Simulation summary

Compound; Space group; System; Theory; Average volume per atom [Å³ per atom]; measured
B2 TiRu; Pm-3m; uniaxial [111] strain of +0.75%; r²SCAN; 14.5; unstrained TiRu (Pm-3m): volume 14.42 Å³/atom (diffraction)
PtBr3; P321; -; PET-OMAD-S (machine-learned potential); 26.7; PtBr3 (R-3): volume 27.06 Å³/atom (diffraction)
Ti3NbMn4; Fmmm; -; PET-OMat-S (machine-learned potential); 13.6; -
CaLa3Pt2Si2; P1; -; r²SCAN; 25.5; -